Calculated properties

bismuth niobate [I4$_1$/amd] by PET-OMAD-S (machine-learned potential) => volume 15.5 Å³ per atom [experiment: BiNbO4 (P-1): volume = 13.55 Å³/atom (diffraction)]
Co1 Fe6 Ni3 [Amm2] by SOGGA => volume 10.7 Å³ per atom
Mg1 Se1 Te2 Zn2 [P3m1] by r²SCAN => volume 28.2 Å³ per atom
Si4C3Ge [P-43m] by BEEF-vdW => volume 12.9 Å³ per atom
cinnabar-type mercury(II) oxide, ε$_{biax}$ = +1.5% in the (11-20) plane by r2SCAN+D3(BJ) => volume 16.5 Å³ per atom [experiment: unstrained HgO (Imm2): volume = 16.13 Å³/atom (diffraction)]
C4 Si1 Ti1 W2 [P3m1] by HISS => volume 12.0 Å³ per atom
B4 Ta1 V1 [Immm] by HISS => volume 8.3 Å³ per atom
Al1 C1 Ta3 [Cmcm] by r²SCAN => volume 14.8 Å³ per atom